C6H16ClN in P31c
functional: rVV10
remark: without LO-TO splitting
highest Γ-point phonon frequency: 3040 cm-1

Zn₂CaO₃ in P3m1, No. 156
functional: MACE-MPA-0+D3(BJ) (machine-learned potential)
remark: without LO-TO splitting
highest Γ-point phonon frequency: 544 cm-1

Rh₆V₇ in R3̄m, No. 166
functional: SevenNet-0 (machine-learned potential)
remark: without LO-TO splitting
highest Γ-point phonon frequency: 371 cm-1

carbon dioxide in P4₂/mnm, No. 136, at 4 GPa
functional: rVV10
remark: without LO-TO splitting
highest Γ-point phonon frequency: 2284 cm-1
measured: CO2 (alpha-CO2 (cubic), Pa-3): highest zone-centre phonon 2344 cm⁻¹ (film, 65 K, infrared transmission spectroscopy)

C16H6S6 in C2/c, at 6 GPa
functional: rVV10
remark: without LO-TO splitting
highest Γ-point phonon frequency: 3211 cm-1

YTiTa2O8 in I-4
functional: MACE-MPA-0 (machine-learned potential)
remark: without LO-TO splitting
highest Γ-point phonon frequency: 718 cm-1

Pt₅Fe in C2/m, No. 12
functional: EAM (force field)
remark: without LO-TO splitting
highest Γ-point phonon frequency: 208 cm-1

CoIr₂W in I4/mmm, No. 139
functional: HSE06
remark: without LO-TO splitting
highest Γ-point phonon frequency: 265 cm-1

Lu₂PBi in P4/nmm, No. 129
functional: MACE-MPA-0 (machine-learned potential)
remark: without LO-TO splitting
highest Γ-point phonon frequency: 339 cm-1

CoNi3Ag4 in R3m
functional: MACE-MPA-0 (machine-learned potential)
remark: without LO-TO splitting
highest Γ-point phonon frequency: 246 cm-1

C₂₂H₁₈Cl₂N₂Pd in P1̄, No. 2
functional: SevenNet-l3i5+D3(BJ) (machine-learned potential)
remark: without LO-TO splitting
highest Γ-point phonon frequency: 3200 cm-1

Ir₇Cr₃ in C2/m, No. 12
functional: MACE-MPA-0 (machine-learned potential)
remark: without LO-TO splitting
highest Γ-point phonon frequency: 216 cm-1

Lu₅Se₄O in I4/mmm, No. 139
functional: SevenNet-l3i5 (machine-learned potential)
remark: without LO-TO splitting
highest Γ-point phonon frequency: 518 cm-1

GaIr₄La₂Si₃ in P4̄m2, No. 115
functional: SevenNet-0 (machine-learned potential)
remark: without LO-TO splitting
highest Γ-point phonon frequency: 353 cm-1

GaIrTi in P6₃/mmc, No. 194
functional: LDA
remark: without LO-TO splitting
highest Γ-point phonon frequency: 324 cm-1

Ni2PdCuIn8 in P422
functional: PBEsol
remark: without LO-TO splitting
highest Γ-point phonon frequency: 206 cm-1

Cd5ZnSe3Te3 in P3m1
functional: PET-MAD-S 1.6 (machine-learned potential)
remark: without LO-TO splitting
highest Γ-point phonon frequency: 216 cm-1

Ag₂Mg₂Sr in I4/mmm, No. 139
functional: PBEsol
remark: without LO-TO splitting
highest Γ-point phonon frequency: 253 cm-1

ZnMn₂C in R3̄m, No. 166
functional: PET-OMat-S (machine-learned potential)
remark: without LO-TO splitting
highest Γ-point phonon frequency: 640 cm-1

Al₄Cu₃Ru in Cmmm, No. 65
functional: MACE-MPA-0 (machine-learned potential)
remark: without LO-TO splitting
highest Γ-point phonon frequency: 354 cm-1

VNbN in P4/nmm, No. 129
functional: PBEsol
remark: without LO-TO splitting
highest Γ-point phonon frequency: 572 cm-1

Ni₃Ir₃Hf₂ in Pmmm, No. 47
functional: MACE-MPA-0 (machine-learned potential)
remark: without LO-TO splitting
highest Γ-point phonon frequency: 208 cm-1

PrTlS₂ in R3̄m, No. 166
functional: MACE-MPA-0 (machine-learned potential)
remark: without LO-TO splitting
highest Γ-point phonon frequency: 236 cm-1

RhCr in R3̄m, No. 166
functional: vdW-DF3-opt2
remark: not the ground state; doubtful; without LO-TO splitting
highest Γ-point phonon frequency: 199 cm-1